Computed values

At the revPBE+D3 level, rock salt ytterbium monosulfide shows an elastic stiffness c33 of 203 GPa, an elastic stiffness c44 of 39.0 GPa and an elastic stiffness c66 of 39.0 GPa.
At the r²SCAN+D3 level, VCl₃ (vanadium(III) chloride) (R3̄) shows a ΔE_f of -1.66 eV/atom. When VCl3 (R-3) is measured, the formation enthalpy is -580.7 kJ/mol (298 K).
According to r²SCAN+D3, inverse spinel cobalt gallate (Imma) (remark: in its own antiferromagnetic order) has a magnetization M of 0.00 μ_B/atom.
According to r²SCAN+D4, alpha-lithium orthoborate has a unit-cell parameter a of 3.226 angstrom, a length of lattice vector b of 9.118 angstrom, a c-axis lattice parameter of 8.247 angstrom and a β angle of 100.90 degrees.
At the revPBE level, spinel cadmium indium sulfide shows a static k value of 14.8. In the lab, it shows a static permittivity of 17.
According to r²SCAN+D3, apatite calcium fluoride phosphate has a bulk modulus of 99 GPa. In experiments on it, the bulk modulus is 94 GPa (apatite, powder, natural mineral, isotropic compact, extrapolated from high pressure to full density, ultrasonic wave propagation).
According to DD-RSH-CAM with spin-orbit coupling, Na2CdGe2S6 (Cc) (on the r2SCAN structure) has a calculated E_g (direct) of 4.35 eV.
According to DFT (PBE), B1 Fe1 O4 Pb1 (Pnma) has a unit-cell parameter a of 7.068 angstrom, a length of lattice vector b of 6.015 angstrom and a c-axis lattice parameter of 8.591 angstrom. Measurements on it find a = 7.009, b = 5.941, c = 8.334 Å (293 K, diffraction, on the paper's own axes).
At the AFQMC, under hydrostatic pressure level, rock salt calcium telluride (geometry: r2SCAN-rVV10) (remark: in a supercell of 8 atoms, carried to the infinite crystal by the RPA) shows a bulk modulus of 40 GPa. In experiments on it, the bulk modulus is 41.8 GPa (rocksalt).
According to r²SCAN+D3, α-V2O5 (Pmmn) has a unit-cell parameter a of 3.535 angstrom, a length of lattice vector b of 11.539 angstrom and a c-axis lattice parameter of 4.270 angstrom. In the lab, it shows a = 3.562 Å (12 K, X-ray powder diffraction, on the paper's own axes).
According to r²SCAN+U, Cd1 Cu1 O6 Se2 (P2₁/c) has a cell volume per atom of 14.3 Å^3/atom. In the lab, Cd1 Cu1 O6 Se2 (P21/c) shows a volume of 14.13 Å³/atom (293 K, diffraction).
According to optB88-vdW, rutile tin dioxide has a polycrystalline shear modulus G of 85.1 GPa, a polycrystalline Young's modulus E of 221 GPa, a polycrystalline Poisson's ratio ν of 0.297, an elastic stiffness c11 of 219 GPa, an elastic stiffness c12 of 156 GPa and an elastic stiffness c13 of 132 GPa. Experimentally, it has a shear modulus of 101.7 GPa, a Young's modulus of 262 GPa (single crystal, Voigt-Reuss-Hill average of ultrasonic elastic constants), a Poisson's ratio of 0.291 (polycrystal, 293 K), a C11 of 261.7 GPa (cassiterite (rutile structure), 298 K), a C12 of 177 GPa (single crystal, ultrasonic pulse superposition) and a C13 of 155.5 GPa (single crystal).
At the r²SCAN+rVV10 level, kieserite-type FeSO₄·H₂O (remark: in its own antiferromagnetic order) shows a magnetization M of 0.00 μ_B/atom.
According to r²SCAN+U, brownmillerite-type Sr₂Co₂O₅ (Ima2) has a unit-cell parameter a of 16.047 angstrom, a length of lattice vector b of 5.494 angstrom and a c-axis lattice parameter of 5.382 angstrom. Measurements on Sr2Co2O5 (Ima2) find a = 15.778, b = 5.574, c = 5.47 Å (diffraction, on the paper's own axes).
At the OFR2 level, cubic zirconium nitride shows an elastic stiffness c33 of 561 GPa, an elastic stiffness c44 of 123 GPa and an elastic stiffness c66 of 123 GPa. Experimentally, it has a C44 of 138 GPa (rock salt).
According to HSE06 with spin-orbit coupling, Li4GeS4 (Pnma) (on the r2SCAN structure) has a calculated energy band gap of 3.63 eV. Experiment gives it a band gap of 4.13 eV (orthorhombic).